According to DFT (LDA), C4H7BrINS2 (Cc) (at 3 GPa) has a theoretical bandgap of 2.23 eV. According to TASK, manganese vanadium boride (MnV5B8) (C2, no. 5) ((100) biaxial strain, ε = -1%) has an electronic density of states near the Fermi level (within about 0.4 eV) of 0.317 states/eV per atom and a DOS spin polarization near EF of 2.79 %. According to PBE+U, MnCo3Ge2O8 (Imma) has a net magnetic moment μ of 0.14 μ_B/atom. According to MS2, Sc2ZrO (P63/mmc) (remark: doubtful: it includes the strain energy of another functional's geometry) has an enthalpy of formation of -1.56 eV/atom. According to PET-OMat-S (machine-learned potential), TaNbCo2Ag4 (P-4m2) has an enthalpy of formation of 0.35 eV/atom. At the PBEsol+D3 level, ordered NaBr0.5I0.5 (P4/mmm, no. 123) shows a volume per atom of 28.4 A^3/atom. At the PET-OMat-S (machine-learned potential) level, calcium zirconium tungsten oxide (CaZrWO6) (P312, no. 149) shows a volume per atom of 14.0 A^3/atom. At the mBEEF level, indium molybdenum nitride (InMoN2) (R-3m, no. 166) shows an electronic density of states near the Fermi level (within about 0.2 eV) of 0.582 states/eV per atom and an average band velocity magnitude at EF of 4.144 10⁵ m/s. According to vdW-DF-C09, Mg4LaGa3 (P4/mmm) has a volume per atom of 22.4 A^3/atom. According to MS2, a freestanding sheet of BiSbTe3 (uniaxial ε = +4% along the shortest lattice translation) has an IP of 5.23 eV. At the rSCAN level, ZnNbF6 (Fm-3m) (-1.5% biaxial strain in the (001) plane) (remark: doubtful: the average over energy may be far from the value at the Fermi level itself, and can even change the other way) shows an electronic density of states near the Fermi level (within about 0.2 eV) of 1.842 states/eV per atom. At the PBEsol+DMFT level, Sc3Fe2Cu6Ni intermetallic (R-3m, no. 166) shows a theoretical bandgap of 0.00 eV. At the HSE06+D3 level, SbAlCl6 (C2/m, no. 12) shows an average distance from the Cl site to its first coordination shell of 2.209 Å. At the DFT (r2SCAN) level, SrBF5 (Pmn2_1, no. 31) shows a volume per atom of 11.8 A^3/atom. At the PET-OMat-S (machine-learned potential) level, Pt2AuSn4 intermetallic (R-3m, no. 166) shows an elastic tensor component C44 of 21.27 GPa, an isotropic Poisson ratio (VRH) of 0.379, an isotropic aggregate VP of 3.336 km/s, a polycrystalline shear wave velocity of 1.473 km/s and a Debye characteristic temperature from elastic data of 174.4 K. According to DFT-PBEsol, LuSc3C3 (Cc) (remark: doubtful: the gap is so narrow that the bands may be inverted) has a me* of 0.09 m_e. According to WC, CaPb2S3 (P-3m1) has a bulk modulus K of 61 GPa. At the PET-MAD-S 1.6 (machine-learned potential) level, CaLaAlSn intermetallic (Amm2, no. 38) (using the CaLaGaSn cell parameters) shows a Hill-averaged shear modulus GH of 29.72 GPa, a modulus of elasticity (Hill average) of 75.28 GPa, an isotropic Poisson ratio (VRH) of 0.266, an isotropic aggregate VP of 4.505 km/s, a polycrystalline shear wave velocity of 2.542 km/s and a Debye characteristic temperature from elastic data of 273.1 K. At the PET-MAD-S 1.6 (machine-learned potential) level, Ca4Bi2O (I4/mmm) (+0.5% uniaxial strain along [100]) shows a volume per atom of 26.4 A^3/atom. According to hybrid DFT (HSE06), lanthanum lutetium scandium oxide (La3LuSc2O9) (P3m1, no. 156) has a lattice parameter a of 3.714 Å, a cell length c of 17.59 Å, a theoretical density of 6.524 g/cm3 and a mean nearest-neighbor separation of 2.252 Å. At the LAK level, ZnTiO3 (R-3) (R-3 order with 38% unlike pairs) (remark: doubtful: it includes the strain energy of another functional's geometry) shows an enthalpy of formation of -2.72 eV/atom. According to MACE-MPA-0 (machine-learned potential), FePtPdCu intermetallic (I-4m2, no. 119) has a bulk modulus K of 192 GPa. According to SG4, ordered Zn0.2Hg0.8Se0.4Te0.6 (I-4m2, no. 119) has a volume per atom of 30.9 A^3/atom. According to PBE0, KCdCO3F (P-6m2, no. 187) has a theoretical minimum vertical band gap of 4.385 eV. Measurements on it find an optical gap of 5.11 eV (powder, diffuse reflectance).